crystal & symmetry & system & method & remark & result & measured \\
\hline
zinc silicon nitride & R3m & +2.4% (0001) biaxial strain & DFT (PBEsol) & - & strain energy 14.50 meV/atom; direction-averaged in-plane stress σip (positive for tension) 9.097 GPa & - \\
CsCl-type TiAu & - & - & DFT (PBE) & - & cell volume per atom 17.3 A^3/atom & volume = 17.23 Å³/atom (diffraction) \\
ordered In₀.₈Ga₀.₂P & Imm2 & - & HSE06 hybrid DFT & - & theoretical smallest direct gap 1.643 eV & In0.8Ga0.2P (alloy, F-43m): band gap = 1.54 eV (single crystal, 300 K, direct, absorption) \\
ordered K₀.₅Na₀.₅I & R3̄m & - & DFT (PBE) & - & hole effective mass (harmonic mean over directions) 0.923 mₑ & - \\
Ca₂MgPdCd & Imm2 & at the lattice parameters of Ca₂MgPdZn & DFT (PBE) & - & electronic density of states near the Fermi level (within about 0.2 eV) 0.585 states/eV per atom & - \\
Mn3CoB4 & Pm & - & r2SCAN meta-GGA & doubtful: it includes the strain energy of another functional's geometry & ΔEf -0.38 eV per atom & - \\
Ag₂InAlO₄ & P1̄ & ordered, space group P1̄ & DFT (PBE) & - & cell volume per atom 13.2 A^3/atom & - \\
calcite-type ferrous carbonate & - & -1.5% strain applied along the [11̄00] axis & DFT (PBEsol) & - & electronic density of states near the Fermi level (within about 0.2 eV) 0.917 states/eV per atom; spin polarization ratio near the Fermi energy -100 %; maximum local spin moment 3.382 μB; strain energy 0.848 meV/atom; axial stress under uniaxial loading (tensile positive) -1.945 GPa & unstrained FeCO3 (calcite type, R-3c): ordered moment = 5 μB (for Fe, neutron diffraction) \\
ZrSnS₃Se & P3m1 & -1.2% (0001) biaxial strain & PBE+D3(BJ) & - & out-of-plane strain ε⊥ for the (0001) orientation 0.608 % & - \\
In2GaAlSb4 & P3m1 & - & DFT (PBE) & - & ΔEf -0.11 eV per atom & - \\
Sn3HfZr2O9 & Cmmm & - & DFT (PBEsol) & doubtful & electron effective mass 0.34 mₑ & - \\
InMnO₃ & P6₃/mmc & -2.4% (0001) biaxial strain & PBE+U & not the ground state & theoretical energy gap 0.00 eV & - \\